First-principles data

formula, symmetry, case, method, result, observed
B2 MgAg, Pm3̄m, -, GGA-PBEsol, "elastic stiffness constant C44 55.89 GPa; VRH Poisson's ratio 0.309; longitudinal sound velocity v_l (polycrystalline) 4.314 km/s; speed of sound (shear waves, polycrystal) 2.269 km/s; Debye temperature from elastic wave velocities 289.9 K", "C44 48 GPa (B2, single crystal, 298 K)"
NaCl-type LaTe, -, under an applied pressure of 3 GPa, r2SCAN meta-GGA, average distance an electron travels between collisions at 300 K 5.704 nm, -
half-Heusler HfPdSn, -, -, DFT-LDA, cell volume per atom 20.1 A^3/atom, volume 20.83 Å³/atom (diffraction)
rock salt TaC, Fm3̄m, under biaxial strain of -0.5% in the (001) plane, SevenNet-l3i5 (machine-learned potential), energy relative to the unstrained structure 1.293 meV per atom; mean in-plane stress (negative in compression) -3.737 GPa, -